Calculated properties

Task: estimate the DD-r2SCANH result for CdPbC4N4S4 (space group C2).
Answer: calculated energy band gap 4.82 eV

Task: estimate the MEAM (force field) result for Cu3Au-type MnNi$_{3}$ (+2% uniaxial strain along [001]).
Answer: cell volume per atom 11.3 Å³/atom
Experimentally, unstrained MnNi3 (Pm-3m) has a volume of 11.60 Å³/atom (diffraction).

Task: estimate the Stillinger-Weber (force field) result for cadmium monosulfide (CdS) (space group R3m, #160) (+2.25% biaxial strain in the (0001) plane, other dimensions held) (remark: without LO-TO splitting).
Answer: ω$_{max}$(Γ) 369 cm⁻¹
Experiment gives CdS (F-43m) a highest zone-centre phonon of 246 cm⁻¹ (film, 4.1 nm, 100 K, in situ resonant Raman).

Q: What does PBEsol give for ZrTiHf$_{2}$O$_{8}$ (space group Immm, #71)?
A: The cell volume per atom is 12.0 Å³/atom.

Task: estimate the optPBE-vdW result for SrMgAu$_{2}$Si$_{2}$ (space group P$\bar{3}$m1, #164).
Answer: cell volume per atom 20.9 Å³/atom

Q: What does MACE-MPA-0 (machine-learned potential) give for Nb4Ta4SiGe3 (space group Amm2) (remark: without LO-TO splitting)?
A: The ω$_{max}$(Γ) is 361 cm⁻¹.

Q: What does HSE06 give for Cd$_{2}$TiO$_{4}$ (space group C2/m, #12)?
A: The calculated lowest direct band-gap energy E$_{dir}$ is 3.493 eV.

Q: What does optB86b-vdW give for ScTiSi (space group P4/nmm, #129)?
A: The cell volume per atom is 17.8 Å³/atom.

Task: estimate the SevenNet-0 (machine-learned potential) result for Mg$_{2}$CoSn (space group P6$_{3}$/mmc, #194) (remark: without LO-TO splitting).
Answer: ω$_{max}$(Γ) 287 cm⁻¹

Q: What does PBEsol give for CdPbP$_{2}$ (space group I$\bar{4}$2d, #122)?
A: The C44 is 34.34 GPa, the ν$_{VRH}$ is 0.308, the longitudinal wave velocity of the polycrystalline aggregate is 3.890 km/s, the transverse sound velocity v$_{t}$ of the polycrystalline aggregate is 2.049 km/s and the Debye characteristic temperature from elastic data is 228.6 K.

Task: estimate the PBEsol result for Ba$_{2}$CaNbO$_{6}$ (space group C2/m, #12) (-1.5% uniaxial strain along [100]).
Answer: average DOS within approximately ±0.2 eV of the Fermi level 0.964 states/eV per atom, strain-induced change in total energy 1.468 meV atom⁻¹ and axial stress under uniaxial loading (tensile positive) -2.127 GPa

Q: What does vdW-DF-cx give for Zr$_{2}$VC$_{2}$N (space group P$\bar{3}$m1, #164)?
A: The average DOS within approximately ±0.2 eV of the Fermi level is 0.236 states/eV per atom.

Task: estimate the PET-MAD-S 1.6 (machine-learned potential) result for TiMoAlN (space group P$\bar{6}$m2, #187) (remark: without LO-TO splitting).
Answer: ω$_{max}$(Γ) 597 cm⁻¹

Task: estimate the PBEsol result for AgCuCdSiTe$_{4}$ (space group I$\bar{4}$, #82) (+2% biaxial strain in the (110) plane) (remark: without LO-TO splitting).
Answer: ω$_{max}$(Γ) 335 cm⁻¹

Task: estimate the PBEsol result for BCl2KO3Zn2 (space group R32, no. 155) (-0.75% equibiaxial strain in (0001)).
Answer: calculated lowest direct band-gap energy E$_{dir}$ 4.193 eV

Q: What does HSE06 give for LaRu$_{2}$Si$_{2}$N (space group I4/mmm, #139) (-3% uniaxial strain along [110])?
A: The minimum optical phonon frequency ω$_{min}$ at the Γ point (imaginary modes negative) is 63.54 cm⁻¹.